DFT results

Q: What does DFT-r2SCAN give for ordered Hf0.5Ti0.5N (Pmmn, #59)?
A: The energy of formation is -1.8 eV/atom.

Q: What does PBE+D3(BJ) give for MgI2O6 (P3) (+1.6% biaxial strain in the (0001) plane)?
A: The calculated band gap is 3.3 eV.

Q: What does PW91 give for a sheet of GaSbSe2Te (remark: doubtful)?
A: The electron affinity is 5.2 eV.

Q: What does DFT-PBEsol give for vacancy-ordered double perovskite Rb2WCl6 (Fm-3m, #225) (-3% biaxial strain in (111), no Poisson relaxation)?
A: The density of states within about 0.2 eV of the Fermi level is 1.038 states/eV per atom, the energy relative to the unstrained cell is 8.459 meV/atom and the mean in-plane stress, positive in tension is -1.558 GPa.

Measurements on unstrained LiH (Fm-3m) find a volume of 8.16 Å³/atom (diffraction).
Q: What does rev-vdW-DF2 give for lithium hydride (LiH) (Fm-3m, #225) (under biaxial strain of +1% in the (001) plane)?
A: The volume is 8 Å³/atom.

Q: What does DFT-PBEsol give for ordered In0.25Ga0.25Al0.5N (Cm, #8)?
A: The static permittivity is 10.

Q: What does SevenNet-0 (machine-learned potential) give for Al2S2Te (I4_1md, #109) (remark: without LO-TO splitting)?
A: The top optical phonon is 430 cm-1.

Q: What does DFT-PBE give for Sn2Pb3Si3 (R3m, #160) (+2% biaxial strain in (0001), no Poisson relaxation)?
A: The density of states within about 0.2 eV of the Fermi level is 0.153 states/eV per atom, the energy relative to the unstrained cell is 7.440 meV/atom and the mean in-plane stress, positive in tension is 1.749 GPa.

Measurements on CsPbI3 (Pm-3m) find a = 6.289 Å (cubic perovskite).
Q: What does DFT-PBEsol give for caesium lead iodide (CsPbI3) (Pm-3m, #221)?
A: The density is 4.935 g/cm³, the mean distance to the nearest neighbour is 3.377 Å, the lattice constant a is 6.236 Å and the mean distance from the Cs site to its 12 nearest neighbours is 4.410 Å.

Q: What does PET-MAD-S 1.6+D3(BJ) (machine-learned potential) give for Y2Sc3Al2N7 (R3m, #160) (under biaxial strain of +0.5% in the (0001) plane)?
A: The energy relative to the unstrained cell is 0.850 meV/atom and the mean in-plane stress, positive in tension is 2.363 GPa.

Task: estimate the DFT-PBEsol result for ordered CuIn0.5Ga0.5O2 (P-3m1, #164) ([1-100]–[0001] shear strain: +1.12%).
Answer: energy relative to the unstrained cell 0.107 meV/atom and shear stress 0.253 GPa

Q: What does DFT-r2SCAN give for delta′-niobium(III) nitride (under biaxial strain of +1.6% in the (0001) plane)?
A: The lowest optical phonon at the zone centre (negative if imaginary) is 160.3 cm⁻¹.